zirconium tin selenide ZrSn$_2$Se$_6$ in C2/m, in the unit cell of ZrSn$_2$S$_6$; rVV10; calculated band gap: 0.0 eV
Cs3Ag3As2 in R-3m; GGA-PBEsol (remark: without LO-TO splitting); highest zone-center phonon: 233 cm⁻¹
intermetallic CaMgCu in P4/nmm; r²SCAN; formation energy: -0.1 eV per atom
ZrHfGe$_2$Sb$_2$ in P4mm; GGA-PBEsol; volume: 20 Å³ per atom
CdB2GeO6 in R-3; r²SCAN (remark: without LO-TO splitting); highest zone-center phonon: 1246 cm⁻¹
yttrium hafnium zirconium nitride Y$_4$HfZrN$_6$ in C2/m, -1.2% (001) biaxial strain; r²SCAN; density of states within about 0.4 eV of the Fermi level: 0.183 states/eV per atom; energy relative to the unstrained cell: 5.465 meV/atom; mean in-plane stress, positive in tension: -5.503 GPa
TaCuGe2 in P4/nmm; GGA-PBEsol (remark: doubtful); phonon-limited resistivity at 300 K: 62 μΩ cm
intermetallic Pd$_9$AlIn$_2$ in Immm, +2.4% (001) biaxial strain; r²SCAN (remark: without LO-TO splitting); highest zone-center phonon: 246 cm⁻¹
intermetallic Nb$_4$W$_2$Mo$_3$ in P$\bar{3}$m1; MACE-MPA-0 (machine-learned potential); bulk modulus: 272 GPa
TaNbCSn in P$\bar{3}$m1; rev-vdW-DF2 (remark: doubtful: it includes the strain energy of another functional's geometry); formation energy: -0.4 eV per atom
thallium aluminum phosphide TlAl$_3$P$_4$ in P3m1; r²SCAN; electron effective mass: 0.43 electron masses
carbon dioxide (CO$_2$) in R$\bar{3}$m, at a pressure of 6 GPa; DD-PBE0 (remark: doubtful: the step to a band edge, which was taken from another method's bands, may not hold here); calculated band gap: 11.4 eV
Ca$_4$AsP$_{11}$ in P1, +1% (100) biaxial strain; HSE; calculated band gap: 1.8 eV
Cd$_2$Zn$_2$S$_3$Se in R3m; LDA; volume: 22 Å³ per atom
intermetallic Ni$_2$GaAl in Fm$\bar{3}$m; LDA; formation energy: -0.6 eV per atom
titanium orthosilicate (TiSiO$_4$) in F$\bar{4}$3m; PBE0; calculated smallest direct gap: 6.765 eV
CsKRb$_2$Mg$_4$Sb$_4$ in I4mm; AM05; formation energy: -0.5 eV per atom
GaAl$_3$N$_3$P in Amm2, at a pressure of 6 GPa; HSE; calculated band gap: 0.4 eV
ScCuS2 in P-421m; HSE; formation energy: -1.5 eV per atom
barium manganese antimonide BaMn$_2$Sb$_2$ in I4/mmm, +1% [100] uniaxial strain; GGA-PBEsol (remark: not the ground state); lattice constant c: 12.47 Å; density: 6.581 g/cm³; mean distance to the nearest neighbour: 2.831 Å; shortest distance from Sb to its first shell of neighbours: 2.645 Å; longest distance from Sb to its first shell of neighbours: 2.648 Å; mean transverse strain: -0.382 %; vs experiment: unstrained BaMn2Sb2 (tetragonal ThCr2Si2-type, I4/mmm): a = 4.397, c = 14.33 Å (single crystal, 300 K, single-crystal XRD)
intermetallic Ca$_3$YPt$_4$Cd$_2$ in C2; PET-OMAD-S (machine-learned potential); shear modulus (Hill average): 31.47 GPa; Young's modulus (Hill average): 84.18 GPa; highest zone-centre vibration of the computed cell: 224.2 cm⁻¹; energy of mixing from Ca2Pt2Cd and Y2Pt2Cd in the Immm structure: -3.507 meV/atom; Poisson's ratio (Hill average): 0.337; longitudinal speed of sound in a polycrystal: 3.701 km/s
intermetallic TiPd$_2$Cu in I4/mmm, in the unit cell of HfPd$_2$Cu; GGA-PBEsol; resistivity from phonons at 300 K (in the basal plane): 17.47 μΩ cm; resistivity from phonons at 300 K (along c): 11.57 μΩ cm; electron-phonon coupling constant λ: 0.191; electrons' mean free path at 300 K: 9.488 nm
In$_3$Ga$_2$P$_2$Bi$_3$ in C2; r²SCAN (remark: without LO-TO splitting); highest zone-center phonon: 323 cm⁻¹
Cu6InSn in Fm-3m; r²SCAN; phonon-limited resistivity at 300 K: 6 μΩ cm
intermetallic Ca$_3$PdAg$_2$ in P4/mmm; HSE; bulk modulus: 41 GPa
calcium lanthanum niobium oxide Ca$_2$LaNbO$_6$ in R3; GGA-PBEsol; bulk modulus: 122 GPa
intermetallic Sc$_2$CoAg in P4/mmm, at a pressure of 6 GPa; HSE; magnetic moment: 0.2 μB per atom
Sr$_2$Ca$_2$Mg$_2$As$_3$P in Cm; r²SCAN; density: 3.559 g/cm³; mean distance to the nearest neighbour: 2.801 Å; lattice constant a: 16.99 Å; lattice constant b: 4.362 Å; lattice constant c: 7.047 Å; β of the conventional cell: 90.15 °
intermetallic MgIn$_2$ in Cmmm; AM05; volume: 24 Å³ per atom
CsMgAgO2 in Cmme; r2SCAN+D3(BJ) (remark: without LO-TO splitting); highest zone-center phonon: 564 cm⁻¹
SrZrSi$_2$O$_7$ in C2; rigid-ion Morse (force field); volume: 13 Å³ per atom; vs experiment: SrZrSi2O7 (P21/c): volume 13.28 Å³/atom (295 K, diffraction)
In$_2$Ga$_5$P$_3$Bi$_4$ in R3m; PET-OMat-S (machine-learned potential); lowest optical phonon at the zone centre (negative if imaginary): 19.91 cm⁻¹